First-principles data

crystal & space group & case & theory & remark & result & observed \\
\hline
InAsTe3 & R3m & - & HSE & - & calculated least direct gap 1.42 eV; calculated band gap with spin-orbit coupling 0.77 eV & - \\
Ag$_{8}$InGa$_{7}$O$_{16}$ & P1 & - & r²SCANh & - & net moment 0.00 μB/atom & - \\
Ca$_{3}$Zr$_{2}$O$_{7}$ & Cmcm & (0 1 1)-oriented surface & r²SCAN+rVV10 & perhaps lowered by a distortion & surface energy 1.31 J/m2 & - \\
K$_{2}$Li$_{2}$SnTe$_{4}$ & Ibam & - & HSE & - & calculated least direct gap 1.77 eV; calculated band gap with spin-orbit coupling 1.56 eV & - \\
ZrSn2O6 & P42/mnm & - & r²SCAN & - & bulk modulus 209 GPa & - \\
CdSnSbAs & Cc & - & r²SCAN+rVV10 & - & energy of the cheapest swap of two unlike atoms 0.06 eV & - \\
Sc$_{4}$HgS$_{2}$ & Cmcm & - & r²SCAN+rVV10 & - & shear modulus 47 GPa; Young's modulus 121 GPa & - \\
Zr$_{4}$NbGa$_{3}$ & I4/mcm & (1 0 0)-oriented surface & r²SCAN & - & work function 3.73 eV & - \\
BS2 & P21/c & - & r²SCAN+rVV10 & - & calculated band gap 2.63 eV & - \\
ZnFeGe$_{2}$O$_{6}$ & C2/c & - & r²SCAN+U & - & volume 11.3 Å³/atom & - \\
Rb2LiMoCl6 & Fm-3m & - & r²SCAN+U+rVV10 & - & energy of formation -1.90 eV/atom & - \\
orthorhombic copper germanate & - & - & r²SCAN+U+rVV10 & - & volume 11.6 Å³/atom & volume = 11.98 Å³/atom (diffraction) \\
orthorhombic AIS & - & gap: HSE06, wavelength: 589, thickness: 500 & r²SCAN & - & calculated Kane energy of the transition across the least direct gap 1.84 eV & - \\
LuBi2O4I & P4/mmm & - & derived from r²SCAN, and from the RPA on the lowest face (on RPBE's orbitals, with r²SCAN's relaxation) & - & Griffith toughness by the RPA 0.292 MPa √m & - \\
MgTi$_{4}$N$_{5}$ & I4/m & (0 0 1)-oriented surface & r²SCAN & - & surface energy 1.44 J/m2 & - \\
Y$_{2}$AgTl & Fm-3m & - & r²SCAN & - & bulk modulus 69 GPa & - \\
AuBr & P42/ncm & - & r²SCAN & - & electronic permittivity by r2SCAN 5.76 & - \\
Al$_{2}$SbP & I-42d & (1 1 0)-oriented surface & HSE06, as a correction to r²SCAN+rVV10 & - & ionisation energy by HSE06 5.58 eV; electron affinity by HSE06 at the most stable face 3.84 eV & - \\
NiCo$_{3}$O$_{8}$ & R-3m & - & r²SCAN+U+rVV10 & - & largest atomic moment 1.04 μB; magnetisation 0.00 T; lead of parallel spins over the best other order -13 meV per magnetic atom & - \\
Y3Cu4Si4 & Immm & - & r²SCAN & - & volume 16.7 Å³/atom & - \\
tantalum hemicarbide & Pbcn & - & r²SCAN & - & bulk modulus 282 GPa & - \\
AuCu3-type ScPd$_{3}$ & - & (1 1 1)-oriented surface & r²SCAN & - & surface energy 1.64 J/m2 & - \\
CaZn$_{2}$P$_{2}$ & P-3m1 & - & r²SCAN & - & electronic permittivity by r2SCAN 9.65 & - \\
InSbS$_{4}$ & P2/m & - & HSE & - & calculated least direct gap 1.48 eV & - \\